corundum-type Ti2O3 (R-3c), +3% biaxial strain in the (0001) plane, other dimensions held; GGA-PBEsol (remark: doubtful); near-Fermi-level density of states (DOS, window half-width ≈ 0.2 eV): 0.379 states/eV per atom
S2 Zr1 (P-3m1, No. 164); PBE+D3(BJ); lowest zone-centre optic mode frequency (negative when imaginary): 156.9 cm^-1; relative permittivity ε$_{r}$ (electronic contribution, averaged over directions): 10.12 [lab value: electronic permittivity = 9.23 (in the basal plane, infrared reflectivity)]
spinel Na$_{2}$WO$_{4}$; SevenNet-l3i5 (machine-learned potential); lowest zone-centre optic mode frequency (negative when imaginary): 81.79 cm^-1
Hf2 N5 Nb2 Ti1 (Immm, No. 71); LAK; near-Fermi-level density of states (DOS, window half-width ≈ 0.2 eV): 0.431 states/eV per atom
cubic BaTiO3 (Pm-3m); GGA-PBE; electron effective mass m*: 0.60 m₀ [lab value: BaTiO3 (P4mm): electron mass = 6.5 m_e]
Ge2 Hf1 O8 Zr1 (I-4m2, No. 119); MACE-MPA-0 (machine-learned potential); formation energy from the elements: -2.71 eV per atom
Hf1 Nb3 Si4 (Pm, No. 6), +2.4% uniaxial strain along [100], other dimensions held; GGA-PBE; near-Fermi-level density of states (DOS, window half-width ≈ 0.2 eV): 0.539 states/eV per atom; strain-induced change in total energy: 8.787 meV atom⁻¹; uniaxial normal stress (compression negative): 7.282 GPa
cubic perovskite LaAlO$_{3}$; GGA-PBE; theoretical minimum direct band gap: 3.610 eV [lab value: LaAlO3 (rhombohedral perovskite, R-3c): band gap = 5.5 eV (single crystal, 300 K, VUV optical absorption)]
Ge1 Ni2 Si1 (Pmc2$_{1}$, No. 26), -1.2% uniaxial strain along [100]; GGA-PBEsol; d$_{max}$ from Si to its first coordination shell: 2.740 angstrom; average Poisson strain: 0.534 %
PbHfMoO6 (F-43m); GGA-PBE (remark: doubtful); lowest zone-centre optic mode frequency (negative when imaginary): -80.29 cm^-1
Ge1 Si3 (P2$_{1}$/m, No. 11); GW (G₀W₀@PBE); theoretical minimum direct band gap: 0.778 eV
WC-type NbN (P-6m2, No. 187); AM05; elastic modulus C$_{33}$: 810.5 GPa; elastic modulus C$_{44}$: 231.9 GPa
SbGaSe2Te, sheet; PW91 (remark: doubtful); ionization energy: 4.58 eV
Ba2 O6 Ru1 Sn1 (P4/mmm, No. 123), -2% uniaxial strain along [100]; GGA-PBE; magnetic moment per atom: 0.22 Bohr magnetons per atom
Br6 Li3 Y1 (Fm-3m, No. 225); r²SCAN; volume: 31.4 Å³ per atom
cadmoselite (CdSe), -1.5% uniaxial strain along [11-20]; GGA-PBE (remark: without LO-TO splitting); ω$_{max}$(Γ): 175 cm^-1
HfTa2NbC4 (Cm); PET-MAD-S 1.6 (machine-learned potential); G$_{VRH}$: 157.7 GPa; Young's modulus E in the Hill approximation: 391.1 GPa; ν$_{VRH}$: 0.240; aggregate compressional wave velocity V$_{P}$: 6.104 km s⁻¹; transverse wave speed c$_{T}$ in a polycrystalline solid: 3.568 km s⁻¹; Debye temperature from elastic wave velocities: 523.1 K
Au (Fm-3m), at 4 GPa; PW91; volume: 17.7 Å³ per atom [lab value: Au (Fm-3m) at ambient pressure: volume = 16.88 Å³/atom (293 K, diffraction)]
Ba1 O6 Pb2 Sr1 (Pmma, No. 51), Pmma order with 33% unlike pairs; PBEsol+D3(BJ) (remark: doubtful: it includes the strain energy of another functional's geometry); formation energy from the elements: -1.87 eV per atom
Al1 B1 N1 P1 (P3m1, No. 156), at 5 GPa; GGA-PBE; G$_{VRH}$: 118.4 GPa; Young's modulus E in the Hill approximation: 292.6 GPa; elastic modulus C$_{11}$: 387.8 GPa; elastic modulus C$_{12}$: 95.76 GPa; elastic modulus C$_{13}$: 69.25 GPa
orthorhombic Co$_{2}$P, -1.5% uniaxial strain along [001]; GGA-PBEsol; strain-induced change in total energy: 2.238 meV atom⁻¹; uniaxial normal stress (compression negative): -4.552 GPa
Mg1 Se2 Zn1 (P3m1, No. 156); r²SCAN (remark: doubtful: it includes the strain energy of another functional's geometry); energy relative to the R-3m phase: -163.6 meV atom⁻¹
ZrGeO4 (I-4m2); r²SCAN (remark: doubtful: it includes the strain energy of another functional's geometry); formation energy from the elements: -2.68 eV per atom
Al1 Co1 Mn1 Nb1 (F-43m, No. 216); SevenNet-0 (machine-learned potential) (remark: without LO-TO splitting); ω$_{max}$(Γ): 281 cm^-1
Co1 Er4 Mg1 (F-43m, No. 216); GGA-PBE; formation energy from the elements: -0.16 eV per atom
Co2 Ni1 Se4 (Fd-3m, No. 227), on the lattice of NiCo2S4; GGA-PBEsol; near-Fermi-level density of states (DOS, window half-width ≈ 0.4 eV): 0.324 states/eV per atom
Al2 P1 Sb1 (R3m, No. 160), +2% biaxial strain in the (0001) plane; GGA-PBEsol; a-axis lattice constant: 4.188 angstrom; lattice parameter c: 20.03 angstrom; crystal density: 3.384 g/cm³; mean nearest-neighbour distance: 2.466 angstrom; shortest P–X distance (X in the first shell): 2.373 angstrom; d$_{max}$ from P to its first coordination shell: 2.503 angstrom
tetragonal YOCl; GGA-PBEsol; electron effective mass m*: 0.52 m₀
S1 Se7 W4 (Pm, No. 6); PBE+D3(BJ); formation energy from the elements: -0.60 eV per atom
Mo1 S1 Se1 (P-6m2, No. 187), -1% uniaxial strain along [0001]; PBE+D3(BJ); lowest zone-centre optic mode frequency (negative when imaginary): 36.39 cm^-1
Hf1 N4 Zr3 (P4/mmm, No. 123); SevenNet-l3i5 (machine-learned potential); G$_{VRH}$: 121.3 GPa; Young's modulus E in the Hill approximation: 312.9 GPa; elastic modulus C$_{11}$: 402.7 GPa; elastic modulus C$_{12}$: 212.0 GPa; elastic modulus C$_{13}$: 135.7 GPa; elastic modulus C$_{33}$: 463.6 GPa
C2 Ge3 Pb2 Si3 (R3m, No. 160); GGA-PBEsol; theoretical bandgap energy: 0.00 eV